HSE run on InZnGeN3 (P21), Al(Ge) center, sublattice concentration 1/6 (remark: doubtful: a missing or small moment may come from starting with too little spin, or none) finished: computed widest gap near the Fermi level = 2.122 eV, computed gap between filled and empty levels = 0.000 eV
r2SCAN+D3(BJ) run on Sr2TiO3F2 (P4/nmm) finished: computed widest gap near the Fermi level = 2.752 eV, computed gap between filled and empty levels = 2.752 eV; vs lab value: band gap 3.36 eV (powder, 295 K, diffuse reflectance)
BEEF-vdW run on chalcopyrite ZnSiAs2 (I-42d), Nb substituting for Zn, 1 in 10 (remark: doubtful) finished: computed widest gap near the Fermi level = 0.479 eV; vs lab value: undoped ZnSiAs2 (I-42d): band gap 1.7 eV
r2SCANh run on Bi6S11I (C2/m), near configuration finished: computed widest gap near the Fermi level = 2.048 eV, computed gap between filled and empty levels = 2.048 eV
r2SCAN+rVV10 run on Na2PbI4 (sodium lead iodide) (Cmmm), Sr(Pb) center, sublattice concentration 1/4 finished: computed widest gap near the Fermi level = 3.280 eV, computed gap between filled and empty levels = 3.280 eV
ωB97X run on RaSrBr4 (radium strontium bromide) (R-3m) finished: computed widest gap near the Fermi level = 9.294 eV, computed gap between filled and empty levels = 9.294 eV
HSE run on Ti2Hf3S4Se6, Nb(Ti) center (next to 1 S and 5 Se) in a sheet, sublattice concentration 1/4 finished: computed widest gap near the Fermi level = 0.378 eV, computed gap between filled and empty levels = 0.000 eV
HSE run on m-ZrO2, Bi(Zr) center, sublattice concentration 1/16 finished: computed widest gap near the Fermi level = 2.831 eV, computed gap between filled and empty levels = 1.043 eV, net spin moment of the cell = 1 μB, largest spin moment on one atom = 0.175 μB; vs lab value: undoped ZrO2 (P21/c): band gap 5.5 eV
HSE run on Sr2LaTaO6 (P21/c) finished: computed widest gap near the Fermi level = 5.319 eV, computed gap between filled and empty levels = 5.319 eV
HSE run on Cd3MgSeTe3 (Amm2), As(Se) center, sublattice concentration 1/4 finished: computed widest gap near the Fermi level = 1.430 eV, computed gap between filled and empty levels = 0.000 eV
PBE0 run on GaSrSiH (P3m1) finished: computed widest gap near the Fermi level = 1.628 eV, computed gap between filled and empty levels = 1.628 eV
r²SCAN run on Si4Ge3Sn (Pmm2) finished: computed widest gap near the Fermi level = 0.581 eV, computed gap between filled and empty levels = 0.581 eV
HSE run on ScSbO4 (I41md) finished: computed widest gap near the Fermi level = 2.926 eV, computed gap between filled and empty levels = 2.926 eV
HSE run on Rb2KNbO4 (rubidium potassium niobium oxide) (I-42m), V(K)^{0} center, periodic cell with 40 atoms finished: computed widest gap near the Fermi level = 4.468 eV, computed gap between filled and empty levels = 0.081 eV, net spin moment of the cell = 1 μB, largest spin moment on one atom = 0.135 μB
DD-r2SCANH run on KTaO3 (potassium tantalum oxide) (Pm-3m), S(O) center, with 4.17% sulfur finished: computed widest gap near the Fermi level = 3.697 eV, computed gap between filled and empty levels = 3.697 eV; vs lab value: undoped KTaO3 (perovskite, Pm-3m): band gap 3.6 eV
HISS run on RbZn4P3 (rubidium zinc phosphide) (R-3m) finished: computed widest gap near the Fermi level = 1.422 eV, computed gap between filled and empty levels = 1.422 eV